compound	space group	case	theory	remark	magnetic moment per atom [μ_B/atom]	measured
Mn2Ir5Rh5	Pmmm, #47	[010], [100] shear strain component = +4.5%	vdW-DF-C09	-	0.32	-
VAu4	I4/m	spins parallel	vdW-DF2	-	0.33	VAu4 (I4/m): saturation moment per atom 0.2013 μB (pulsed-field magnetization)
Li2BaCrO4	I-42m, #121	90° spiral spin structure	HSE06	-	0.00	-
Fe2Pd12ZnHg	I4/mmm	spins ferromagnetic	PBEsol	-	0.52	-
Ca4RuO6	R-3c, #167	under uniaxial strain of -2.4% in the [0001] direction	HSE06	-	0.18	-
Mn2CoSi	F-43m, #216	-	HSE06	doubtful: the cells may be in different spin or electronic states, so their differences needn't come from the stated change	0.63	-
Cu2MnSiS3Se	Cm, #8	at p = 7.5 GPa	WC	-	0.62	-
ScBi3Ru2O9	C2/m, #12	at p = 15 GPa	r²SCAN	-	0.15	-
Mn3Fe3Pt2Ni2	P4mm, #99	at p = 3 GPa	r²SCAN	-	2.14	-
TaMnPt6	P4/mmm, #123	-	r²SCAN	-	0.62	-
TiVNb2S8	P-3m1	-	r²SCAN+D3(BJ)	-	0.09	-
Co3CuNi4	Cm	-3% biaxial strain in the (001) plane	r²SCAN	-	1.04	-
PdNi6Co3Sn2	P-3m1, #164	-	PBEsol+SOC	-	0.49	-
Co2PdSiO4	Fmm2, #42	-	r²SCANh	-	0.75	-
CrPd2O6	C2/m, #12	↑↓↑↓ spin stacking of (010) planes	r²SCAN+rVV10	-	0.00	-
L21 MnCo2Sn	-	under uniaxial strain of +2% in the [110] direction	HSE06	-	1.54	unstrained MnCo2Sn (Fm-3m): saturation moment per atom 1.225 μB (polycrystal, 4.2 K, magnetisation at 70 kOe)